UPTe (I4/mmm): calculated and measured properties

Net moment: expt.: 0.4567 μB (saturation moment per atom, 5 K, spontaneous moment from easy-axis magnetisation) | calculated: DFT-PBEsol 0.497 μB/atom; DFT (LDA) 0.457 μB/atom; hybrid DFT (HSE06) 0.665 μB/atom; LDA (VWN) 0.476 μB/atom; rVV10 0.518 μB/atom; HSE03 0.682 μB/atom; r2SCAN+rVV10 0 μB/atom; MVS 0.603 μB/atom; DFT-PBE 0 μB/atom; HISS 0.724 μB/atom; DFT (r2SCAN) 0.629 μB/atom; MS-B86bl 0.524 μB/atom
Volume: expt.: 23.85 Å³/atom (diffraction) | calculated: r2SCAN+rVV10 24.01 Å³/atom; DFT (r2SCAN) 24.43 Å³/atom; DFT-PBEsol 22.15 Å³/atom; SevenNet-l3i5 (machine-learned potential) 23.43 Å³/atom; DFT-PBE 23.61 Å³/atom; DFT (LDA) 21.73 Å³/atom; PET-OMat-S (machine-learned potential) 23.27 Å³/atom
Lattice constant c: expt.: 17.026 Å (powder, X-ray diffraction) | calculated: DFT-PBEsol 16.5 Å
Lattice constant a: expt.: 4.1 Å (powder, X-ray diffraction) | calculated: DFT-PBEsol 4.014 Å